DFT results

| Formula | Symmetry | System | Method | Remark | Cell volume per atom [A^3/atom] | expt. |
|---|---|---|---|---|---|---|
| TiO | P-62m | +1.5% biaxial strain in the (0001) plane | DFT (r2SCAN) | - | 10.5 | unstrained TiO (Fm-3m): volume 9.11 Å³/atom (diffraction) |
| Ba2CoAuN | P4/mmm | -0.5% biaxial strain in the (001) plane | DFT-PBEsol | - | 22.2 | - |
| La2Y4Li5Cu | I4/mmm | - | SevenNet-l3i5 (machine-learned potential) | - | 26.1 | - |
| monoclinic HfNbCrN3 | C2 | - | PET-OMat-S (machine-learned potential) | - | 10.6 | - |
| monoclinic Cu2Ni2TeO6 | C2/m | - | DFT-PBEsol | - | 11.0 | - |
| C6H8N2O2 | P21/c | - | BEEF-vdW | - | 9.7 | volume 8.64 Å³/atom (173 K, diffraction) |
| orthorhombic HfNb2Pd15Si3 | Cmmm | - | DFT-PBEsol | - | 15.1 | - |
| C2H6Cd | P21/c | at 4 GPa | PET-OMAD-S+D3(BJ) (machine-learned potential) | - | 7.7 | C2H6Cd (P21/c) at ambient pressure: volume 11.16 Å³/atom (150 K, diffraction) |
| ZnCd4Se5 | I-4 | - | PET-OMAD-S (machine-learned potential) | - | 26.9 | - |
| trigonal GeTi4S7Se3 | P3m1 | - | r2SCAN+rVV10 | - | 20.3 | - |
| α-perfluoromethane | - | - | PET-MAD-S 1.6+D3(BJ) (machine-learned potential) | - | 11.8 | volume 13.28 Å³/atom (diffraction) |
| orthorhombic copper(I) dicyanamide | Pnma | -1% biaxial strain in the (001) plane | hybrid DFT (HSE06) | doubtful: it relaxed to a cell whose proportions differ from the given one's by over 8% | 17.3 | - |